Compound & Symmetry & Case & Method & Remark & Result & experiment \\
\hline
CoNi3Si2 & Pmc21 & Sb substituting for Si (next to 4 Co and 6 Ni), 1 in 8 & rSCAN & - & density of states within about 0.4 eV of the Fermi energy 0.480 states/eV per atom & - \\
CuPt-ordered InAlP₂ & - & - & MACE-MPA-0+D3(BJ) (machine-learned potential) & - & atomic volume 22.9 Å3/atom & - \\
4H-silicon carbide & No. 186 & (10-10) face, film thickness: 10.7 Å, termination: H & MACE-MPA-0 (machine-learned potential) & - & surface formation energy with respect to the bulk and H₂ molecules -0.388 J m⁻² & - \\
hexagonal boron nitride & No. 187 & free-standing 2D crystal, 5-layer stack & HSE06 & - & IP 6.60 eV & - \\
rock salt sodium fluoride & - & - & r²SCAN+D3(BJ) & - & atomic volume 12.0 Å3/atom & volume = 12.49 Å³/atom (341 K, diffraction) \\
trigonal SrCd₂As₂ & No. 164 & Sc substituting for Sr, ε_biaxial = +1.2%, strain plane (0001) in the ordered-cell basis, doping level 1/6 & PBEsol & - & a 4.495 Å; lattice parameter c 7.103 Å; avg. dopant–NN distance (6 neighbors) 2.941 Å; relative change in mean atomic volume -2.343 % & - \\
monoclinic AuLiTe₄ & No. 13 & (010) face, 13.1 Å slab & PBEsol & - & IP 4.22 eV & - \\
CsCl-type cesium hydride & No. 221 & (110) face, 10.9 Å slab & PBE & - & electron affinity (EA) 0.79 eV & - \\
cubic AlB₃N₄ & No. 215 & - & PBE & - & calculated density 3.392 g/cm^3; average nearest-neighbour interatomic distance 1.645 Å; a 3.838 Å; average distance between B and its 4 nearest neighbours 1.625 Å; average distance between Al and its 4 nearest neighbours 1.785 Å & - \\
rhombohedral Li₄Cl₃Br & No. 166 & neutral missing Li atom (next to 6 Cl), 32 atoms per supercell, pure elements as reference & SevenNet-l3i5 (machine-learned potential) & - & formation energy E_f 3.49 eV & - \\
C40 vanadium disilicide & - & (0001) face, 8.5 Å slab & PBE & - & average nearest-neighbour interatomic distance 2.493 Å; slab thickness d between the centres of the outermost atoms 6.491 Å; shortest interatomic distance 2.452 Å & - \\
cubic Zn₈SeS₆O & No. 216 & - & MACE-MPA-0 (machine-learned potential) & - & K0 69 GPa & - \\
rhombohedral HfZrCN & No. 160 & neutral missing Zr atom, 28 atoms per supercell, pure elements as reference & PBE & - & formation energy E_f 5.12 eV & - \\
In2PAs & Pm & Ga substituting for In (site 6 of 6), 1 in 12 & PBEsol & - & a 7.286 Å; lattice constant b 4.205 Å; lattice parameter c 10.31 Å; avg. dopant–NN distance (4 neighbors) 2.451 Å; relative change in mean atomic volume -1.697 % & - \\
ScInO3 & R3c & (11-20) surface, 10.8 Å film & PBEsol & - & γ_surf 1.42 J m⁻² & - \\
trigonal Ba₃HfTi₂O₉ & No. 164 & - & HSEsol & - & calculated energy gap 3.53 eV & - \\
orthorhombic strontium orthoplumbate & No. 55 & neutral missing O atom (next to 1 Pb), 28 atoms per supercell, pure elements as reference & PBEsol & - & formation energy E_f 2.97 eV & - \\
chalcopyrite copper aluminum diselenide & - & - & HSE03 & - & calculated lowest direct band-gap energy E_dir 2.060 eV & band gap = 2.65 eV (chalcopyrite, 110 K, direct) \\
cadmium chloride & - & neutral missing Cl atom in a sheet, 36-atom host supercell & PBEsol & doubtful & electron affinity (EA) 4.86 eV & - \\
NiAs-type IrSn & - & (11-20) face, 4.0 Å slab & PBE & - & work function φ 4.59 eV & - \\
orthorhombic TiTaAl₆ & No. 65 & neutral Ti-on-Ta antisite defect, 32 atoms per supercell, pure elements as reference & r2SCAN & - & formation energy E_f -0.25 eV & - \\
zinc blende SnGe & - & (110) face, film thickness: 8.6 Å, termination: H & LDA & - & IP 4.31 eV & - \\
AlGaAs2 & Cm & (010) surface, 7.9 Å film & PBE+D3(BJ) & - & electron affinity (EA) 3.61 eV & - \\
MgZnO2 & R3m & (11-20) surface, 8.2 Å film & HSEsol & - & calculated energy gap 3.44 eV & Mg0.5Zn0.5O (alloy): band gap = 4.5 eV (film, metastable solid solution) \\